According to PBEsol, ordered ScIn0.5Al0.5O3 (R3) (ε_biax = +2% in the (0001) plane) has a volume of 11.2 Å³/atom. At the revPBE level, KAg3O2 (P-3m1) shows a mean electron mass of 1.57 m_e. According to PBE, InPN2 (P3m1) (keeping the InBN2 lattice) has a density of states within about 0.2 eV of the Fermi level of 0.459 states/eV per atom and a mean Fermi velocity of 3.135 10⁵ m/s. According to PET-MAD-S 1.6 (machine-learned potential), NbSn2 (Fddd) (+2.4% uniaxial strain along [001]) has a volume of 22.7 Å³/atom. In experiments on unstrained NbSn2 (Fddd), the volume is 22.12 Å³/atom (diffraction).